{"compound": "Ca4BiS2Cl", "space_group": "I4/mmm", "method": "HSE06", "average volume per atom [A^3/atom]": 26.7}
{"compound": "NiV2S4", "space_group": "C2/m", "method": "r²SCAN", "remark": "doubtful: a missing or small moment may come from starting with too little spin, or none", "average volume per atom [A^3/atom]": 14.7}
{"compound": "Sc2Ti2CrAl3", "space_group": "I-4m2", "method": "HSE06", "theoretical band-gap energy [eV]": 0.00}
{"compound": "Ni8Ge", "space_group": "I4/mmm", "method": "PBEsol+DMFT", "largest long-lived d-shell local moment in the paramagnetic state [Bohr magnetons]": 0.224, "largest instantaneous d-electron local moment [Bohr magnetons]": 1.028, "quasiparticle mass renormalisation": 1.931}
{"compound": "LaPdP", "space_group": "P63/mmc", "method": "GGA-PBEsol", "bulk modulus [GPa]": 114}
{"compound": "C14H4S12", "space_group": "P-1", "method": "rVV10", "average volume per atom [A^3/atom]": 15.1, "expt.": "volume = 15.67 Å³/atom (292 K, diffraction)"}
{"compound": "PdIn", "space_group": "C2/m", "method": "r²SCAN", "average volume per atom [A^3/atom]": 18.7}
{"compound": "IrRhSi2", "space_group": "P21/m", "system": "under biaxial strain of -1% in the (010) plane", "method": "OFR2", "remark": "doubtful: the average over energy may be far from the value at the Fermi level itself, and can even change the other way", "near-Fermi-level density of states (DOS, window half-width ≈ 0.2 eV) [states/eV per atom]": 0.390}